DFT results

roquesite (InCuS2) was studied in an optimally tuned hybrid (PBE-based, with a spin-orbit correction), where its calculated excess of the least direct gap over the band gap, by the optimally tuned hybrid equals 0.00 eV.
RuBaO3 [P321, #150] was studied in r²SCAN, where its largest atomic moment equals 0.68 μB, its magnetisation equals 0.00 T and its lead of parallel spins over the best other order equals -26 meV per magnetic atom. In the lab, RuBaO3 (3C cubic perovskite, Pm-3m) shows a saturation moment per atom of 0.16 μB.
Within GGA-PBEsol, Y2La4Cs2Ge5Se7 [P1, #1] is found to have a bulk modulus of 36 GPa.
Within r²SCAN, Pa2CdO6 [P-31m, #162] (NM calculation) is found to have a bulk modulus of 104 GPa.
NbCa2SbO7 [Ima2, #46] was studied in HSE, where its calculated least direct gap equals 2.79 eV.
MnPd15Se32 [P1] was studied in r²SCAN+rVV10 (remark: the magnetic order is undecided), where its net magnetic moment equals 0.00 μB per atom.
Bi2O3 [P-421c, #114] was studied in r²SCAN+rVV10, where its net magnetic moment equals 0.00 μB per atom.
Within PBEsol against the same mixture relaxed again, Co2GeSi [P21] (compare: mixture) is found to have an energy in PBEsol above the mixture of its competing phases of 16 meV per atom.
The (2 0 -1) facet of NbCuO3 [C2/m, #12] was studied in r²SCAN, where its surface energy equals 0.38 J/m².
GaAl5P6 [P31m] was studied in r²SCAN+rVV10, where its bulk modulus equals 91 GPa.
Within HSE, Ta2Sn3O8 [C2/c, #15] is found to have a calculated least direct gap of 2.86 eV, a calculated band gap with spin-orbit coupling of 2.84 eV, a density of 7.01 g/cm³ and an energy above competing phases of 5 meV/atom.
Within r²SCAN+rVV10, Sn3Se4S [C2/m] is found to have a share of the equilibrium shape on its main form of face of 55 %, a flatness of the equilibrium shape of 2.03, an elongation of the equilibrium shape of 2.1 and a formation energy of a 5 nm particle of -0.349 eV per atom.
Sr3Pt2Sb2Cl2 [R-3m] was studied in r²SCAN+rVV10, where its net magnetic moment equals 0.00 μB per atom.
The (0 0 1) facet of HfSrO3 [Pnma, #62] was studied in r²SCAN, where its surface energy equals 1.32 J/m².
Within r²SCAN, the (0001) facet of TaTi2CsS6 [P63/mcm, #193] is found to have a surface energy of 0.23 J/m².
LuHo3Pb4O14 [R-3m, #166] was studied in r²SCAN, where its formation energy equals -2.30 eV per atom.
Within r²SCAN, the (0 0 1) facet of Tm2O2Te [I4/mmm, #139] (remark: 4f levels left out) is found to have an ionization potential of 6.08 eV.
Within r²SCAN, CuNa2SbS4 [I-4, #82] is found to have a density of 3.08 g/cm³, an energy above competing phases of 34 meV/atom and a cohesive energy of 3.26 eV/atom.
Within r²SCAN, Ti4Fe7Si [P-3m1] is found to have a volume of 13.2 Å³ per atom.
Ga8CuLi7Te16 [P-4, #81] was studied in r²SCAN, where its formation energy equals -0.69 eV per atom.
SnMg2Se4 [I4/mmm, #139] was studied in r²SCAN+rVV10, where its density equals 4.94 g/cm³, its cohesive energy equals 3.46 eV/atom and its states at Fermi level equals 0.215 per eV per atom.
NbSc2Ba5O9Br2 [P4mm, #99] was studied in r²SCAN, where its bulk modulus equals 60 GPa.
Within r²SCAN+rVV10, La2SbS [R-3m, #166] is found to have a shear modulus of 38 GPa and a Young's modulus of 97 GPa.
Fe2GaB2 [Cmcm] was studied in r²SCAN, where its largest atomic moment equals 2.08 μB, its magnetisation equals 0.00 T, its size of the spin polarisation at Fermi level equals 0.00 % and its lead of parallel spins over the best other order equals -14 meV per magnetic atom.